First-principles data

According to HSE06, Cu₄YMg (space group F4̄3m) (remark: doubtful: it includes the strain energy of another functional's geometry) has an E_f of -0.23 eV per atom.
According to r2SCAN+SOC, Ag₂CaGeF₈ (space group Cmmm) has a CBM effective mass of 0.59 mₑ.
At the HSE06 level, a Ni₂Zr₂Sc(100) slab (space group P4/mbm) (slab thickness = 3.6 Å) shows a computed energy band gap of 0.00 eV.
According to LDA, Ga substituting for Al in AlN (space group P42/mnm) (1 in 32) has a computed widest gap in the density of states around EF of 3.891 eV and a computed highest occupied to lowest unoccupied eigenvalue gap of 3.891 eV. When AlN (phase not stated) is measured, the band gap is 6.0 eV (gate dielectric).
At the MACE-MPA-0 (machine-learned potential) level, SnPdAgZr (space group F4̄3m) shows a volume of 18.9 Å³ per atom.
According to HSE06, PuCaO₄ (space group R3̄m) (remark: doubtful) has a computed energy band gap of 0.00 eV.
According to PBEsol, neutral Pt on the Pd site (PtPd) in PdPt₆Mg (space group Fm3̄m) (32-atom supercell) has a density of states N(E) averaged over approximately EF ± 0.4 eV of 0.965 states/eV per atom.
According to PBEsol, MoGe2 (space group Pnma) has a volume of 15.5 Å³ per atom. Measurements on it find a volume of 15.65 Å³/atom (diffraction).